Fe14GaSi (space group P4/mmm, #123); r2SCAN; site magnetic moment (max.) 2.95 Bohr magnetons; saturation magnetisation μ_0M_s 2.25 T; magnitude of the spin polarisation of the Fermi-level density of states 37 %; E(lowest non-FM order) − E(FM) 49 meV per magnetic atom
CuNi3O4 (space group Cmmm, #65); r2SCAN+U (remark: the magnetic order is undecided); site magnetic moment (max.) 1.66 Bohr magnetons; saturation magnetisation μ_0M_s 0.00 T
Ni2TiO4 (space group Fd-3m, #227); r2SCAN+U; site magnetic moment (max.) 1.69 Bohr magnetons; saturation magnetisation μ_0M_s 0.64 T; E(lowest non-FM order) − E(FM) 1 meV per magnetic atom
YCo2In (space group Pmma); r2SCAN (remark: the magnetic order is undecided); site magnetic moment (max.) 1.92 Bohr magnetons; saturation magnetisation μ_0M_s 0.00 T; magnitude of the spin polarisation of the Fermi-level density of states 0.00 %; E(lowest non-FM order) − E(FM) -2 meV per magnetic atom
La2Ni7 (space group R-3m, #166); r2SCAN (remark: the magnetic order is undecided); site magnetic moment (max.) 0.46 Bohr magnetons; saturation magnetisation μ_0M_s 0.12 T; magnitude of the spin polarisation of the Fermi-level density of states 42 %; E(lowest non-FM order) − E(FM) 1 meV per magnetic atom; vs measured: La2Ni7 (P63/mmc): saturation moment per atom 0.08556 μB (in a saturating field, 4.2 K, magnetisation extrapolated from high field); La2Ni7 (hexagonal Ce2Ni7 type, P63/mmc): ordered moment 0.08 μB (powder, for Ni, magnetization curves)
Hf2Mn (space group Fd-3m); r2SCAN; site magnetic moment (max.) 3.04 Bohr magnetons; saturation magnetisation μ_0M_s 0.00 T; magnitude of the spin polarisation of the Fermi-level density of states 0.00 %; E(lowest non-FM order) − E(FM) -120 meV per magnetic atom
NiO(OH) (space group Cm); r2SCAN+U+rVV10; site magnetic moment (max.) 1.00 Bohr magnetons; saturation magnetisation μ_0M_s 0.36 T; E(lowest non-FM order) − E(FM) 3 meV per magnetic atom
perovskite HoCrO3; r2SCAN (remark: 4f moments left out); site magnetic moment (max.) 2.33 Bohr magnetons; saturation magnetisation μ_0M_s 0.00 T; E(lowest non-FM order) − E(FM) -32 meV per magnetic atom; vs measured: ordered moment 7.75 μB (for Ho, canted structure, neutron diffraction)